At the evGW@r2SCAN level, a neutral Ga-on-Li antisite (site 2 of 2) in Li2InGaTe4 in I-4 (40-atom cell) (remark: doubtful) shows a theoretical widest gap in the density of states around EF of 1.694 eV.
According to DSH, a Se_O center (site 2 of 2) in trirutile magnesium tantalate (1 in 24) has a theoretical widest gap in the density of states around EF of 4.214 eV and a theoretical HOMO-LUMO energy gap ΔEHL of 4.214 eV. When undoped MgTa2O6 (P42/mnm) is measured, the band gap is 4.28 eV (absorption edge in optical transmission).